DFT results

the Ni-Cu-Al compound Ni$_2$CuAl$_3$ (P$\bar{3}$m1) was studied in r2SCAN meta-GGA, where its lowest ω$_{opt}$(Γ) (< 0 if imaginary) equals 126.8 cm^-1.
Within DFT (PBEsol), SnCdZnO$_3$ (tin cadmium zinc oxide) (P$\bar{3}$m1) is found to have a lowest ω$_{opt}$(Γ) (< 0 if imaginary) of -85.08 cm^-1.
Within DFT (PBEsol), LaZnGe$_3$ (lanthanum zinc germanide) (I$\bar{4}$m2) is found to have a lowest ω$_{opt}$(Γ) (< 0 if imaginary) of 46.82 cm^-1.
Within PET-OMAD-S+D3(BJ) (machine-learned potential), 3R-tungsten(IV) sulfide (R3m) (+4.5% shear strain between [1-100] and [11-20]) is found to have a lowest ω$_{opt}$(Γ) (< 0 if imaginary) of 290.1 cm^-1, an average lattice thermal conductivity at 300 K of 114.9 W/m-K, a lattice thermal conductivity κ$_⊥$ (normal to c) at 300 K of 169.2 W/m-K, a lattice thermal conductivity κ$_L$ along c at 300 K of 6.253 W/m-K and a direction-averaged lattice contribution to the thermal conductivity at 300 K with every element isotopically pure of 144.9 W/m-K. In experiments on unstrained WS2 (P63/mmc), the thermal conductivity is 53 W/(m K) (bilayer), the thermal conductivity is 124 W/(m K) (in the basal plane, 295 K) and the thermal conductivity is 2.9 W/(m K) (along c, 295 K, frequency-domain thermoreflectance).
La$_2$GaGe (lanthanum gallium germanide) (Fm$\bar{3}$m) was studied in SevenNet-l3i5 (machine-learned potential), where its lowest ω$_{opt}$(Γ) (< 0 if imaginary) equals 88.61 cm^-1.
Within DFT (PBEsol), the La-Sn compound LaSn$_2$ (I4$_1$/amd) is found to have a lowest ω$_{opt}$(Γ) (< 0 if imaginary) of 15.85 cm^-1.
the Ta-Pd compound TaPd (P4/nmm) (+1.6% uniaxial strain along [100], other dimensions held) was studied in DFT (PBEsol), where its lowest ω$_{opt}$(Γ) (< 0 if imaginary) equals 129.7 cm^-1.
Within DFT (PBEsol), KMnF$_2$Cl$_2$ (P4/mmm) is found to have a lowest ω$_{opt}$(Γ) (< 0 if imaginary) of 87.62 cm^-1.